Computed values

Q: What does HSE06 hybrid DFT give for In3AlP2AsSb [P1, #1] (uniaxial [010] strain of -1%) (remark: without LO-TO splitting)?
A: The maximum zone-center phonon frequency (no LO-TO splitting) is 409 1/cm.

Q: What does PET-OMAD-S (machine-learned potential) give for Mg3Hg2SSe4 [R3m] (remark: without LO-TO splitting)?
A: The maximum zone-center phonon frequency (no LO-TO splitting) is 347 1/cm.

Task: estimate the GGA-PBEsol result for GeTe3 [P4/mmm] (remark: without LO-TO splitting).
Answer: maximum zone-center phonon frequency (no LO-TO splitting) 162 1/cm

Q: What does GGA-PBEsol give for Zn2Cd3STe4 [R3m, #160] (remark: without LO-TO splitting)?
A: The maximum zone-center phonon frequency (no LO-TO splitting) is 298 1/cm.

Task: estimate the HSE06+D3(BJ) result for SnHfS4 [C2/m, #12] (remark: without LO-TO splitting).
Answer: maximum zone-center phonon frequency (no LO-TO splitting) 350 1/cm

Task: estimate the MACE-MPA-0 (machine-learned potential) result for Ga2Au2ScSr [P-3m1, #164] (keeping the SrYAu2Ga2 lattice) (remark: without LO-TO splitting).
Answer: maximum zone-center phonon frequency (no LO-TO splitting) 164 1/cm

When unstrained SiC (3-layer polytype, F-43m) is measured, the highest zone-centre phonon is 795 cm⁻¹ (Raman).
Task: estimate the GGA-PBEsol result for 10H-SiC [P3m1, #156] (uniaxial [0001] strain of -1%) (remark: without LO-TO splitting).
Answer: maximum zone-center phonon frequency (no LO-TO splitting) 957 1/cm

Q: What does HSE06 hybrid DFT give for CoRhP [F-43m, #216] (remark: without LO-TO splitting)?
A: The maximum zone-center phonon frequency (no LO-TO splitting) is 373 1/cm.

Task: estimate the SevenNet-0 (machine-learned potential) result for AlAg2Ca2 [Immm, #71] (remark: without LO-TO splitting).
Answer: maximum zone-center phonon frequency (no LO-TO splitting) 221 1/cm

Q: What does GGA-PBEsol give for GaCr [Cmcm, #63] (remark: without LO-TO splitting)?
A: The maximum zone-center phonon frequency (no LO-TO splitting) is 304 1/cm.

Q: What does r2SCAN meta-GGA give for Zn4BeSeTe4 [R3m, #160] (remark: without LO-TO splitting)?
A: The maximum zone-center phonon frequency (no LO-TO splitting) is 468 1/cm.

Q: What does GGA-PBEsol give for ScTiFe4 [F-43m] (remark: doubtful; without LO-TO splitting)?
A: The maximum zone-center phonon frequency (no LO-TO splitting) is 386 1/cm.

Task: estimate the DFT-LDA result for In2BiSe [R-3m] (on the lattice of In2BiTe) (remark: without LO-TO splitting).
Answer: maximum zone-center phonon frequency (no LO-TO splitting) 104 1/cm

Task: estimate the r²SCAN+D3(BJ) result for Se5S3 [P1] (at 8 GPa) (remark: without LO-TO splitting).
Answer: maximum zone-center phonon frequency (no LO-TO splitting) 422 1/cm

Q: What does GGA-PBEsol give for ZnPdCa [Imma, #74] (remark: without LO-TO splitting)?
A: The maximum zone-center phonon frequency (no LO-TO splitting) is 218 1/cm.

Task: estimate the r2SCAN meta-GGA result for AuGaSTe [I212121] (remark: without LO-TO splitting).
Answer: maximum zone-center phonon frequency (no LO-TO splitting) 310 1/cm

Task: estimate the MACE-MPA-0 (machine-learned potential) result for Mo3Ta2C2N3 [P-6m2, #187] (remark: without LO-TO splitting).
Answer: maximum zone-center phonon frequency (no LO-TO splitting) 601 1/cm

Task: estimate the GGA-PBEsol result for InLaSe2 [R3m, #160] (remark: without LO-TO splitting).
Answer: maximum zone-center phonon frequency (no LO-TO splitting) 150 1/cm

When unstrained CuInS2 (I-42d) is measured, the highest zone-centre phonon is 328 cm⁻¹ (infrared spectroscopy).
Q: What does DFT-LDA give for CuAu-ordered CuInS2 [P-4m2] (+0.5% biaxial strain in the (001) plane) (remark: without LO-TO splitting)?
A: The maximum zone-center phonon frequency (no LO-TO splitting) is 316 1/cm.

Q: What does GGA-PBEsol give for NaMg3ZnPAs2 [Pmm2] (remark: without LO-TO splitting)?
A: The maximum zone-center phonon frequency (no LO-TO splitting) is 330 1/cm.

Task: estimate the GGA-PBEsol result for ZnMgO2 [Pmmn, #59] (at a pressure of 12 GPa) (remark: without LO-TO splitting).
Answer: maximum zone-center phonon frequency (no LO-TO splitting) 566 1/cm

Q: What does DFT-LDA give for Zn2C [P-3m1] (remark: without LO-TO splitting)?
A: The maximum zone-center phonon frequency (no LO-TO splitting) is 459 1/cm.

Task: estimate the PET-OMAD-S (machine-learned potential) result for ZnHg2PbS4 [I-42m, #121] (remark: without LO-TO splitting).
Answer: maximum zone-center phonon frequency (no LO-TO splitting) 293 1/cm

Task: estimate the PET-OMAD-S (machine-learned potential) result for PbSnGe4S2Te4 [Cm, #8] (+1.5% (001) biaxial strain) (remark: without LO-TO splitting).
Answer: maximum zone-center phonon frequency (no LO-TO splitting) 196 1/cm

Q: What does GGA-PBEsol give for TiTe [I41md, #109] (remark: without LO-TO splitting)?
A: The maximum zone-center phonon frequency (no LO-TO splitting) is 261 1/cm.

Q: What does r2SCAN meta-GGA give for K2PtCl6-type HfRb2Cl6 (remark: without LO-TO splitting)?
A: The maximum zone-center phonon frequency (no LO-TO splitting) is 337 1/cm.

Task: estimate the HSE06 hybrid DFT result for ZnAl2Ba3 [P4/mmm, #123] (remark: without LO-TO splitting).
Answer: maximum zone-center phonon frequency (no LO-TO splitting) 165 1/cm

Q: What does GGA-PBEsol give for Tl2SrPb2Se4 [C2/m] (on the lattice of Cs2SrPb2Se4) (remark: without LO-TO splitting)?
A: The maximum zone-center phonon frequency (no LO-TO splitting) is 163 1/cm.

Q: What does rVV10 give for Nb2O2IBr3 [P1] (remark: without LO-TO splitting)?
A: The maximum zone-center phonon frequency (no LO-TO splitting) is 435 1/cm.

Task: estimate the r2SCAN meta-GGA result for HfSeH2 [R3m, #160] (-2.25% (0001) biaxial strain, out-of-plane dimension fixed) (remark: without LO-TO splitting).
Answer: maximum zone-center phonon frequency (no LO-TO splitting) 1501 1/cm

Q: What does r2SCAN meta-GGA give for LaSbS2F2 [Pmn21] (+1.5% biaxial strain in the (001) plane) (remark: without LO-TO splitting)?
A: The maximum zone-center phonon frequency (no LO-TO splitting) is 384 1/cm.

Task: estimate the vdW-DF-cx result for Sr2ZnO3 [Immm] (remark: without LO-TO splitting).
Answer: maximum zone-center phonon frequency (no LO-TO splitting) 532 1/cm